DFT results

monoclinic CuZn8Ta15N32 (C2) / r2SCAN meta-GGA / formation enthalpy -0.85 eV atom⁻¹
cubic Cd3BeSe4 (P-43m) / r2SCAN+rVV10 / net magnetization 0.00 μ_B/atom
orthorhombic Y2Pd3Ga4 (Cmce) / r2SCAN meta-GGA / bulk elastic modulus 114 GPa
tetragonal ZrAuGa2 (P4/mmm) / DFT (PBEsol) / formation enthalpy -0.59 eV atom⁻¹
α-LiMgP / HSE06 hybrid DFT / calculated bandgap 2.15 eV [measured: band gap 2.3 eV (cubic MgAgAs type (C1b, half-Heusler), powder, 300 K, UV-Vis diffuse reflectance)]
Mo2O5 (I-4), (130) surface / r2SCAN meta-GGA / surface formation energy 0.79 J/m2
W2Mo3 (I4/mmm), (105) surface, slab: large / RPBE / RPBE ΔE_ads(*H) -0.65 eV / RPBE ΔE_ads(*S) -2.74 eV / hydrogen adsorption energy minus sulfur adsorption energy calculated with the RPBE functional 2.09 eV
kesterite copper magnesium tin selenide / HSE06 hybrid DFT / calculated direct gap E_g^dir 0.97 eV
Sc2SbS (Pnma), (013) surface / r2SCAN meta-GGA / electron work function 3.82 eV
monoclinic Zr6C5 (C2/m), Ca in dilute solid solution / r2SCAN meta-GGA / solution energy of Ca 2.32 eV / ΔH_sol(Ca) at saturation 2.32 eV / Ca solute misfit volume ΔV 5.4 Å3
Y2InGe2 (Cmmm), (151) surface / r2SCAN meta-GGA / surface formation energy 0.85 J/m2
Hf5NiPb3 (P63/mcm), (11-20) surface, no spin / r2SCAN+rVV10 / electron work function 4.17 eV
Rb2Ca2O3 (P21/c), start: r²SCAN / GW (G₀W₀@r2SCAN) / calculated bandgap 4.66 eV
orthorhombic Ti3VN2 (Cmcm), Vac_N (q = 0), N-rich / r2SCAN meta-GGA / E_form 3.99 eV
SnGeC2 (I-42d), no spin / r2SCAN+rVV10 / density 6.50 g/cc / atomization energy per atom 5.18 eV atom⁻¹
Ba12Sr4HfTi15O48 (R3m) / r2SCANh / calculated bandgap 3.62 eV
orthorhombic Sm3Cu2Ga3 (Cmcm), (0 1 0) face / RPBE / RPBE ΔE_ads(*C) 1.96 eV
tetragonal Ca14HgCdO16 (P4/mmm) / HSE06 hybrid DFT / net magnetization 0.00 μ_B/atom
orthorhombic GaAsSe3 (Cmc2_1) / rev-vdW-DF2 / formation enthalpy -0.31 eV atom⁻¹
TlSmS2 (R-3m), (0001) surface / band alignment in G0W0 (on r2SCAN's bands) (remark: 4f levels left out) / G0W0 ionization potential 4.89 eV / G0W0 electron affinity 2.15 eV / conduction-band margin for H₂ generation at pH 7 from one-shot GW 1.88 eV / OER overpotential χ(O₂) supplied by the G₀W₀ valence band edge at pH 7 -0.36 eV / limiting driving force for water splitting at pH 7 on the most stable surface (G0W0) -0.36 eV
chalcopyrite lithium indium diselenide, (1 1 0) face / r2SCAN+rVV10 / VBM depth below vacuum 6.22 eV
tetragonal Cu3BSe4 (I-42m) / r2SCAN meta-GGA / density 5.79 g/cc / energy relative to the most stable decomposition products -12 meV/atom / atomization energy per atom 3.72 eV atom⁻¹ / N(E_F) 0.58 per eV per atom
monoclinic ZnGeAsP (Cc) / HSE06 hybrid DFT / calculated direct gap E_g^dir 1.68 eV / calculated band gap including spin-orbit coupling 1.56 eV
K6MnF8 (Fm-3m) / r2SCAN+U / calculated direct gap E_g^dir 3.55 eV
CaWO4 (I41/a), (114) surface / r2SCAN meta-GGA / surface formation energy 0.68 J/m2
orthorhombic TcPt2 (Immm) / r2SCAN meta-GGA / shear modulus 147 GPa / Young's modulus of elasticity 377 GPa
BiIn4Te3 (I4/mmm) / r2SCAN+rVV10 / net magnetization 0.00 μ_B/atom
rhombohedral Rb4MgCl6 (R-3c), gap: HSE06, wavelength: 589, thickness: 500 / r2SCAN+rVV10 with independent particles and HSE06's gap, where absorption reaches 1 per μm / E(α = 1 μm⁻¹) 6.29 eV
γ-CuBr (F-43m) / r2SCAN+rVV10 / formation enthalpy -0.30 eV atom⁻¹ [measured: formation enthalpy -104.6 kJ/mol (298 K)]
Mg3Se2S (Cc) / derived from HSE06, and from the study of self-trapping (r2SCAN+rVV10, with the carrier's self-interaction removed), with any spin-orbit correction / calculated bandgap with any SOC correction, minus the depth of the hole polaron level 3.15 eV
hexagonal HfZrAu2Ga2 (P-6m2), (11-20) face / r2SCAN meta-GGA (remark: on (11−20), with the saddle 0.43 eV below the gas) / ΔE‡_diss from NH3(g) (r²SCAN) 0.00 eV
Cu2ZnGeTe2Se2 (C2) / the study of doping limits (r2SCAN, against HSE06's band edges) / n-type doping limit (E_CBM − E_F) 0.39 eV / E_F − E_V at the p-type doping limit -0.10 eV